DFT results

Formula; Space group; Method; Remark; Result; experimental value
Ti5In2Sn; I4/mmm, tetragonal; SevenNet-0 (machine-learned potential); -; "shear modulus (Hill average) 20.42 GPa; Young's modulus (Hill average) 57.27 GPa; elastic constant C11 113.5 GPa; elastic constant C12 88.04 GPa; elastic constant C13 87.44 GPa; elastic constant C33 128.5 GPa"; -
LaGaTeSe; Pm; DFT (PBEsol); -; "shear modulus (Hill average) 33.87 GPa; Young's modulus (Hill average) 84.89 GPa; Poisson's ratio (Hill average) 0.253; longitudinal speed of sound in a polycrystal 3.944 km/s; transverse speed of sound in a polycrystal 2.267 km/s; elastic Debye temperature 252.5 K"; -
Hf3Se; Cmcm, orthorhombic; PET-OMat-S (machine-learned potential); -; "shear modulus (Hill average) 41.99 GPa; Young's modulus (Hill average) 112.7 GPa; Poisson's ratio (Hill average) 0.342; longitudinal speed of sound in a polycrystal 3.727 km/s; transverse speed of sound in a polycrystal 1.825 km/s; elastic Debye temperature 223.9 K"; -
CuAuInAlTe4; I-4; DFT (PBEsol); -; "shear modulus (Hill average) 19.62 GPa; Young's modulus (Hill average) 52.46 GPa; highest zone-centre vibration of the computed cell 313.2 cm⁻¹; energy of mixing from Cu2InAlTe4 and Au2InAlTe4 in the I-42m structure -2.158 meV/atom; Poisson's ratio (Hill average) 0.337; longitudinal speed of sound in a polycrystal 3.527 km/s"; -
Lu2SiGeO7; Cm, monoclinic; DFT (PBEsol); -; "shear modulus (Hill average) 56.68 GPa; Young's modulus (Hill average) 150.1 GPa; highest zone-centre vibration of the computed cell 1030 cm⁻¹; energy of mixing from Lu2Si2O7 and Lu2Ge2O7 in the C2/m structure 5.603 meV/atom; Poisson's ratio (Hill average) 0.324; longitudinal speed of sound in a polycrystal 5.788 km/s"; -
HgGaTeI; P3m1, trigonal; HSE06+D3(BJ); -; "shear modulus (Hill average) 15.64 GPa; Young's modulus (Hill average) 39.35 GPa; elastic constant C11 61.57 GPa; elastic constant C12 15.89 GPa; elastic constant C13 14.34 GPa; elastic constant C33 38.35 GPa"; -
Rh2Zn4GeSi; P-6m2, hexagonal; PET-OMat-S (machine-learned potential); -; "shear modulus (Hill average) 53.81 GPa; Young's modulus (Hill average) 141.2 GPa; elastic constant C11 227.1 GPa; elastic constant C12 128.1 GPa; elastic constant C13 59.08 GPa; elastic constant C33 196.9 GPa"; -
Hf2Nb2Ti3C7; R-3m, rhombohedral; SevenNet-0 (machine-learned potential); -; "shear modulus (Hill average) 143.6 GPa; Young's modulus (Hill average) 365.5 GPa; elastic constant C11 440.4 GPa; elastic constant C12 157.5 GPa; elastic constant C13 196.5 GPa; elastic constant C33 426.0 GPa"; -
Mg2SeCl2; P-3m1; r2SCAN+D3(BJ); -; "shear modulus (Hill average) 20.19 GPa; Young's modulus (Hill average) 50.20 GPa; Poisson's ratio (Hill average) 0.243; longitudinal speed of sound in a polycrystal 4.386 km/s; transverse speed of sound in a polycrystal 2.555 km/s; elastic Debye temperature 304.3 K"; -
Pb4Sn4Se3Te5; Cm; DFT (PBEsol); -; "shear modulus (Hill average) 28.52 GPa; Young's modulus (Hill average) 71.18 GPa; Poisson's ratio (Hill average) 0.248"; -
CsTiSe2; C2/c, monoclinic; SevenNet-0 (machine-learned potential); -; "shear modulus (Hill average) 5.09 GPa; Young's modulus (Hill average) 13.30 GPa; highest zone-centre vibration of the computed cell 319.1 cm⁻¹; Poisson's ratio (Hill average) 0.307; longitudinal speed of sound in a polycrystal 2.208 km/s; transverse speed of sound in a polycrystal 1.164 km/s"; -
MgHg2Zn2Te5; R3m, rhombohedral; PET-OMAD-S (machine-learned potential); -; "shear modulus (Hill average) 13.84 GPa; Young's modulus (Hill average) 37.34 GPa; elastic constant C11 62.41 GPa; elastic constant C12 31.14 GPa; elastic constant C13 27.92 GPa; elastic constant C33 72.82 GPa"; -
Ga3AlP2Sb2; Pmm2, orthorhombic; GAM; -; "shear modulus (Hill average) 38.92 GPa; Young's modulus (Hill average) 94.53 GPa; Poisson's ratio (Hill average) 0.214; Vickers hardness (empirical estimate) 5.876 GPa"; -
In3Al2P3Sb2; R3m; PET-OMat-S+D3(BJ) (machine-learned potential); -; "shear modulus (Hill average) 26.48 GPa; Young's modulus (Hill average) 68.93 GPa; elastic constant C11 95.04 GPa; elastic constant C12 38.73 GPa; elastic constant C13 34.96 GPa; elastic constant C33 115.3 GPa"; -
Ga3Al3P2As4; Pmm2, orthorhombic; DFT (PBEsol); -; "shear modulus (Hill average) 43.82 GPa; Young's modulus (Hill average) 110.2 GPa; Poisson's ratio (Hill average) 0.257; Vickers hardness (empirical estimate) 6.616 GPa"; -
Nb6CuAsP; P-6, hexagonal; MACE-MPA-0 (machine-learned potential); doubtful: the cell is unstable against strain in DFT; "shear modulus (Hill average) 56.24 GPa; Young's modulus (Hill average) 153.1 GPa; Poisson's ratio (Hill average) 0.361; longitudinal speed of sound in a polycrystal 5.598 km/s; transverse speed of sound in a polycrystal 2.610 km/s; elastic Debye temperature 345.5 K"; -
K2Li4SbAs; Pmm2, orthorhombic; MACE-MPA-0 (machine-learned potential); -; "shear modulus (Hill average) 12.62 GPa; Young's modulus (Hill average) 31.61 GPa; highest zone-centre vibration of the computed cell 411.9 cm⁻¹; energy of mixing from KLi2As and KLi2Sb in the Pmmn structure 7.038 meV/atom; Poisson's ratio (Hill average) 0.253; longitudinal speed of sound in a polycrystal 3.950 km/s"; -
MnP-type zirconium monotelluride; -; SevenNet-0 (machine-learned potential); -; "shear modulus (Hill average) 40.56 GPa; Young's modulus (Hill average) 107.0 GPa; Poisson's ratio (Hill average) 0.320; longitudinal speed of sound in a polycrystal 4.574 km/s; transverse speed of sound in a polycrystal 2.355 km/s; elastic Debye temperature 269.1 K"; -
Y2PdAuAl4; Amm2; PET-MAD-S 1.6 (machine-learned potential); -; "shear modulus (Hill average) 57.13 GPa; Young's modulus (Hill average) 141.8 GPa; Poisson's ratio (Hill average) 0.241; longitudinal speed of sound in a polycrystal 5.122 km/s; transverse speed of sound in a polycrystal 2.990 km/s; elastic Debye temperature 369.1 K"; -
La3NbO7; C2221; DFT (PBEsol); -; "shear modulus (Hill average) 62.44 GPa; Young's modulus (Hill average) 157.7 GPa; Poisson's ratio (Hill average) 0.263"; La3NbO7 (Pnma): Poisson's ratio 0.267 (polycrystal, 97.3% dense, ultrasonic pulse-echo)
W2NiIr3Co2; Pm, monoclinic; MACE-MPA-0 (machine-learned potential); -; "shear modulus (Hill average) 157.1 GPa; Young's modulus (Hill average) 407.1 GPa; highest zone-centre vibration of the computed cell 223.3 cm⁻¹; energy of mixing from WIr2Co and WNi2Co in the Ama2 structure 8.290 meV/atom; Poisson's ratio (Hill average) 0.295; longitudinal speed of sound in a polycrystal 5.577 km/s"; -
La2YNi; Pnma, orthorhombic; DFT (PBEsol); -; "shear modulus (Hill average) 16.16 GPa; Young's modulus (Hill average) 42.93 GPa; Poisson's ratio (Hill average) 0.328; longitudinal speed of sound in a polycrystal 3.126 km/s; transverse speed of sound in a polycrystal 1.581 km/s; elastic Debye temperature 175.2 K"; -
Rb3HCl2; P-3m1, trigonal; DFT (PBEsol); -; "shear modulus (Hill average) 7.89 GPa; Young's modulus (Hill average) 19.99 GPa; elastic constant C11 23.15 GPa; elastic constant C12 8.65 GPa; elastic constant C13 10.60 GPa"; -
HgZn2S2Se; P3m1; PET-MAD-S 1.6+D3(BJ) (machine-learned potential); -; "shear modulus (Hill average) 22.21 GPa; Young's modulus (Hill average) 59.76 GPa; elastic constant C11 96.60 GPa; elastic constant C12 46.47 GPa; elastic constant C13 44.73 GPa; elastic constant C33 117.2 GPa"; -
chalcopyrite silver indium telluride; -; DFT (PBEsol); -; "shear modulus (Hill average) 14.48 GPa; Young's modulus (Hill average) 39.19 GPa; elastic constant C11 56.18 GPa; elastic constant C12 38.65 GPa; elastic constant C13 38.64 GPa; elastic constant C33 56.05 GPa"; -
trirutile zinc tantalate; -; MACE-MPA-0+D3(BJ) (machine-learned potential); -; "shear modulus (Hill average) 84.27 GPa; Young's modulus (Hill average) 220.3 GPa; elastic constant C11 238.3 GPa; elastic constant C12 156.2 GPa; elastic constant C13 141.7 GPa; elastic constant C33 388.6 GPa"; -
Sr3Lu4O9; R3, rhombohedral; MACE-MPA-0 (machine-learned potential); -; "shear modulus (Hill average) 56.64 GPa; Young's modulus (Hill average) 146.5 GPa; elastic constant C11 209.9 GPa; elastic constant C12 93.69 GPa; elastic constant C13 55.64 GPa; elastic constant C33 234.1 GPa"; -
AgAl5; P-3m1, trigonal; EAM (force field); -; "shear modulus (Hill average) 27.66 GPa; Young's modulus (Hill average) 75.06 GPa; elastic constant C11 127.5 GPa; elastic constant C12 69.78 GPa; elastic constant C13 65.56 GPa; elastic constant C33 128.4 GPa"; -
KTlI2; C2/m; PET-OMAD-S (machine-learned potential); -; "shear modulus (Hill average) 5.84 GPa; Young's modulus (Hill average) 15.32 GPa; Poisson's ratio (Hill average) 0.312; longitudinal speed of sound in a polycrystal 2.083 km/s; transverse speed of sound in a polycrystal 1.088 km/s; elastic Debye temperature 104.4 K"; -
Sn2Si2CGe3; Cmm2; GFN1-xTB (tight binding); -; "shear modulus (Hill average) 30.33 GPa; Young's modulus (Hill average) 81.06 GPa; Poisson's ratio (Hill average) 0.336; Vickers hardness (empirical estimate) 4.579 GPa"; -
Ta3W2Mo; P2/m, monoclinic; EAM (force field); -; "shear modulus (Hill average) 99.29 GPa; Young's modulus (Hill average) 261.6 GPa; Poisson's ratio (Hill average) 0.317; longitudinal speed of sound in a polycrystal 4.732 km/s; transverse speed of sound in a polycrystal 2.448 km/s; elastic Debye temperature 318.5 K"; -
BaTeSe2; C2/c, monoclinic; DFT (PBEsol); -; "shear modulus (Hill average) 14.70 GPa; Young's modulus (Hill average) 36.38 GPa; Poisson's ratio (Hill average) 0.238; longitudinal speed of sound in a polycrystal 2.686 km/s; transverse speed of sound in a polycrystal 1.575 km/s; elastic Debye temperature 168.0 K"; -